{"compound": "BiAlCd2O6", "space_group": "R3", "system": "substitutional Ag impurity at the Cd site (site 2 of 2), 1 out of 8", "method": "DD-r2SCANH", "calculated largest gap near E_F [eV]": 1.043, "calculated HOMO-LUMO gap [eV]": 0.000, "net spin magnetization integrated over the cell [μ_B]": 1, "maximum local spin moment [μ_B]": 0.432}
{"compound": "ordered Hg0.25Zn0.75Se0.5Te0.5", "space_group": "R3m", "method": "HSE03", "calculated largest gap near E_F [eV]": 0.305, "calculated HOMO-LUMO gap [eV]": 0.305}
{"compound": "Sr2SiS4", "space_group": "P2_1/m", "system": "substitutional Bi impurity at the S site (site 2 of 3), 1 out of 16", "method": "hybrid DFT (HSE06)", "calculated largest gap near E_F [eV]": 1.324, "calculated HOMO-LUMO gap [eV]": 1.200, "net spin magnetization integrated over the cell [μ_B]": 1, "maximum local spin moment [μ_B]": 0.278, "expt.": "undoped Sr2SiS4 (monoclinic P21/m): band gap 4.35 eV (powder, diffuse reflectance)"}
{"compound": "In2ZnS4", "system": "substitutional Cd impurity at the In site (4-fold site) in a sheet, 1 out of 8", "method": "hybrid DFT (HSE06)", "remark": "doubtful: a missing or small moment may come from starting with too little spin, or none", "calculated largest gap near E_F [eV]": 1.757, "net spin magnetization integrated over the cell [μ_B]": 0.000, "maximum local spin moment [μ_B]": 0.000}
{"compound": "SnGeSi4N8", "space_group": "I-4", "method": "B3LYP", "calculated largest gap near E_F [eV]": 4.579, "calculated HOMO-LUMO gap [eV]": 4.579}
{"compound": "rhombohedral Bi2Se3", "space_group": "R-3m", "system": "S substituting for Se (6-fold site), 1 in 21", "method": "r2SCANh+SOC", "calculated largest gap near E_F [eV]": 0.256, "calculated HOMO-LUMO gap [eV]": 0.256, "expt.": "undoped Bi2Se3 (R-3m): band gap 0.3 eV (298 K)"}
{"compound": "MgZnSeTe", "space_group": "R3m", "method": "hybrid DFT (HSE06)", "calculated largest gap near E_F [eV]": 2.468, "calculated HOMO-LUMO gap [eV]": 2.468}
{"compound": "AgSbS2", "space_group": "P-1", "system": "substitutional Cd impurity at the Ag site (2-fold site), 1 out of 8", "method": "BLYP", "calculated largest gap near E_F [eV]": 1.199, "calculated HOMO-LUMO gap [eV]": 0.000, "expt.": "undoped AgSbS2 (miargyrite, monoclinic, Cc): band gap 1.72 eV (powder, diffuse reflectance spectroscopy)"}
{"compound": "MnBaCO3F2", "space_group": "P6_3/m", "method": "r2SCAN+rVV10", "calculated largest gap near E_F [eV]": 3.362, "calculated HOMO-LUMO gap [eV]": 3.362}
{"compound": "ZrFeBr6", "space_group": "C2/m", "method": "hybrid DFT (HSE06)", "remark": "doubtful", "calculated largest gap near E_F [eV]": 3.401}
{"compound": "ScGeNbO6", "space_group": "P4_2nm", "system": "substitutional Fe impurity at the Ge site, 12.5% Fe-doped", "method": "hybrid DFT (HSE06)", "calculated largest gap near E_F [eV]": 2.095, "calculated HOMO-LUMO gap [eV]": 2.095, "net spin magnetization integrated over the cell [μ_B]": 4, "maximum local spin moment [μ_B]": 3.438}
{"compound": "ordered GeSb2S0.5Te3.5", "space_group": "Pm", "system": "neutral vacancy on the Sb sublattice (site 1 of 4), 28-site supercell", "method": "hybrid DFT (HSE06)", "calculated largest gap near E_F [eV]": 0.453, "calculated HOMO-LUMO gap [eV]": 0.000}
{"compound": "KBH4", "space_group": "P42/nmc", "system": "Sn substituting for B, 1 in 8", "method": "hybrid DFT (HSE06)", "calculated largest gap near E_F [eV]": 3.225, "calculated HOMO-LUMO gap [eV]": 1.047, "net spin magnetization integrated over the cell [μ_B]": 1, "maximum local spin moment [μ_B]": 0.242}
{"compound": "ordered Cs0.5Rb0.5NaSe", "space_group": "P4mm", "system": "neutral Na self-interstitial, 24-site supercell", "method": "DFT-PBEsol", "calculated largest gap near E_F [eV]": 1.800, "calculated HOMO-LUMO gap [eV]": 0.000}
{"compound": "InHgTlCl6", "space_group": "P312", "system": "neutral interstitial Li atom, 27-site supercell", "method": "hybrid DFT (HSE06)", "calculated largest gap near E_F [eV]": 2.969, "calculated HOMO-LUMO gap [eV]": 0.000}
{"compound": "GaCuCl2I2", "space_group": "P1", "system": "neutral vacancy on the Ga sublattice, 36-site supercell", "method": "CAM-B3LYP", "remark": "doubtful", "calculated largest gap near E_F [eV]": 2.812, "calculated HOMO-LUMO gap [eV]": 2.812}